{"formula": "PtNi2Ga", "sg": "P4/mmm", "xc": "DFT (LDA)", "volume [Å³/atom]": 12.0}
{"formula": "B19 WIr", "xc": "TM", "volume [Å³/atom]": 14.8, "observed": "volume 14.78 Å³/atom (diffraction)"}
{"formula": "HfZrCrN3", "sg": "C2", "xc": "DFT-HSE06", "volume [Å³/atom]": 11.1}
{"formula": "C1 Hf2 N2 Zr1", "sg": "#156", "case": "+3% uniaxial strain along [11-20]", "xc": "HSE12s", "volume [Å³/atom]": 12.2}
{"formula": "As2 Bi1 In4 N1", "sg": "#82", "xc": "DFT-PBEsol", "volume [Å³/atom]": 26.3}
{"formula": "Al1 B2 Ga1 N4", "sg": "#6", "case": "-1.5% biaxial strain in the (010) plane", "xc": "DFT (LDA)", "volume [Å³/atom]": 7.9}
{"formula": "Ba2 F1 In1 O3", "sg": "#129", "case": "+2% biaxial strain in the (001) plane", "xc": "DFT-PBEsol", "volume [Å³/atom]": 17.4}
{"formula": "Cl5 H2 In1", "sg": "#1", "xc": "PET-OMAD-S+D3(BJ) (machine-learned potential)", "volume [Å³/atom]": 22.4}
{"formula": "Ga1 S1 Se1 Tl1", "sg": "#186", "xc": "r2SCAN+D3(BJ)", "volume [Å³/atom]": 25.7}
{"formula": "Ge3 Si5 V2 W2", "sg": "#99", "xc": "DFT-PBEsol", "volume [Å³/atom]": 13.5}
{"formula": "Al1 Cu2 Ir1", "sg": "#99", "xc": "DFT (LDA)", "volume [Å³/atom]": 12.2}
{"formula": "Ge1 O4 Ti1", "sg": "#113", "xc": "DFT-PBEsol", "volume [Å³/atom]": 9.9}
{"formula": "PbF₄ (lead tetrafluoride)", "sg": "#139", "xc": "PET-OMat-S+D3(BJ) (machine-learned potential)", "volume [Å³/atom]": 15.4, "observed": "volume 14.48 Å³/atom (diffraction)"}
{"formula": "wurtzite InSb", "sg": "P63mc", "xc": "DFT-r2SCAN", "volume [Å³/atom]": 35.2, "observed": "InSb (F-43m): volume 34.12 Å³/atom (diffraction)"}
{"formula": "TaS (tantalum monosulfide)", "sg": "#194", "xc": "DFT (LDA)", "volume [Å³/atom]": 14.7}
{"formula": "Pb4ZnS5", "sg": "I4", "xc": "DFT-HSE06", "volume [Å³/atom]": 25.0}
{"formula": "NbTaSi2C4", "sg": "P3m1", "case": "-0.8% uniaxial strain along [11-20]", "xc": "DFT-r2SCAN", "volume [Å³/atom]": 12.3}
{"formula": "YPd7", "sg": "Fm-3m", "xc": "DFT-PBEsol", "volume [Å³/atom]": 15.6}
{"formula": "Ni1 Pt7", "sg": "#225", "xc": "DFT (LDA)", "volume [Å³/atom]": 14.4}
{"formula": "antiperovskite Sr₃PbO", "sg": "#221", "case": "-2% biaxial strain in the (110) plane", "xc": "PET-OMAD-S (machine-learned potential)", "volume [Å³/atom]": 25.9, "observed": "unstrained Sr3PbO (Pm-3m): volume 27.32 Å³/atom (diffraction)"}
{"formula": "Ni2 Si2 Zr1", "sg": "#139", "xc": "DFT-HSE06", "volume [Å³/atom]": 13.5, "observed": "volume 13.61 Å³/atom (diffraction)"}
{"formula": "Ba2 Cu1 F1 O2", "sg": "#166", "xc": "DFT-PBEsol", "volume [Å³/atom]": 21.1}
{"formula": "SrCaBi2O6", "sg": "R3", "case": "-0.75% biaxial strain in the (10-10) plane", "xc": "DFT-HSE06", "volume [Å³/atom]": 15.1}
{"formula": "Al2 As1 In2 P1 Sb2", "sg": "#8", "xc": "DFT-PBEsol", "volume [Å³/atom]": 27.7}
{"formula": "Cs1 Ir1 S2", "sg": "#194", "xc": "PET-MAD-S 1.6 (machine-learned potential)", "volume [Å³/atom]": 22.4}
{"formula": "GaAlN2", "sg": "R3m", "xc": "DFT-PBEsol", "volume [Å³/atom]": 10.9}
{"formula": "Ba3HfZrTiO9", "sg": "P3m1", "case": "+1% biaxial strain in the (0001) plane", "xc": "DFT-PBEsol", "volume [Å³/atom]": 14.0}
{"formula": "Al1 Co1 Ir1 Ti1", "sg": "#216", "case": "at 16 GPa", "xc": "MS-PBEl", "volume [Å³/atom]": 12.6}
{"formula": "VP₂ (vanadium diphosphide)", "sg": "#12", "case": "+0.8% uniaxial strain along [001]", "xc": "PET-MAD-S 1.6 (machine-learned potential)", "volume [Å³/atom]": 13.6}
{"formula": "As1 S2", "sg": "#12", "xc": "PBEsol+D3(BJ)", "volume [Å³/atom]": 18.6}
{"formula": "Ca2 F1 N2", "sg": "#15", "xc": "DFT-PBEsol", "volume [Å³/atom]": 14.5}
{"formula": "As1 Ga4 P3", "sg": "#121", "xc": "r2SCAN-L", "volume [Å³/atom]": 20.8}